Calculated properties

| Formula | Symmetry | Case | Functional | Remark | Result | measured |
|---|---|---|---|---|---|---|
| In9 La11 Rh4 | Cmmm | - | r²SCAN+rVV10 | - | crystal density 7.53 g/cc; energy relative to competing phases -29 meV per atom; E$_{coh}$ per atom 4.65 eV per atom; electronic DOS g(E$_{F}$) 0.70 per eV per atom | - |
| Ra2Ta2O7 | Cmcm | - | r2SCAN | - | separation between the STH level and the top of the valence band 2.55 eV; E$_{ST}$(h⁺) 0.90 eV | - |
| Hf3 N2 Sc1 | P$\bar{3}$m1 | helium interstitial defect | r2SCAN | in a cell of 24 atoms | binding energy of a single interstitial He atom -2.27 eV; effective volume of one added helium atom 3.2 Å^3 | - |
| Ba1 Ge1 O6 Te1 | P312 | - | r2SCAN | - | formation energy per atom -1.96 eV per atom | - |
| Al1 O6 Sb1 Sr2 | Fm$\bar{3}$m | - | HSE06 | - | calculated minimum vertical gap between the valence and conduction bands 4.10 eV; calculated fundamental gap including spin–orbit effects 4.10 eV | - |
| Ba4 Lu6 O13 | Iba2 | - | HSE06 with spin-orbit coupling where it matters, over all directions | - | electron effective mass m* 0.50 m_0 | - |
| Zr3TiO8 | I-42m | interstitial N | r²SCAN, against HSE06's band edges | - | donor transition level below the conduction band minimum 3.05 eV; defect acceptor level above the valence band edge 2.37 eV; trap depth of the deepest defect level, relative to the nearest band edge 2.37 eV | - |
| cubic SRO | Pm$\bar{3}$m | - | r2SCAN | - | max. atomic moment 1.17 Bohr magnetons; spontaneous magnetization 0.40 T; abs(P(E$_{F}$)) 66 %; E(lowest non-FM order) − E(FM) 18 meV per magnetic atom | SrRuO3 (Pnma): ordered moment = 1.4 μB (for Ru, at a low temperature, by neutron diffraction, on a powder); SrRuO3 (orthorhombic perovskite, Pnma): saturation magnetisation = 0.201 T (low-temperature value) |
| In2 O5 P1 | P$\bar{1}$ | - | derived from HSE06, and from the study of doping limits (r²SCAN, against HSE06's band edges) | - | separation of the n-type and p-type Fermi-level pinning energies 2.34 eV | - |
| AlGeO2 | R-3m | - | r2SCAN | - | calculated E$_{gap}$ 0.00 eV | - |
| Ni1 Si24 Ta11 | C2 | - | r2SCAN | - | V/N 14.2 Å^3/atom | - |
| luzonite-type In$_{0.25}$Ga$_{0.75}$P | - | - | HSE06 | - | net spin moment 0.00 Bohr magnetons per atom | - |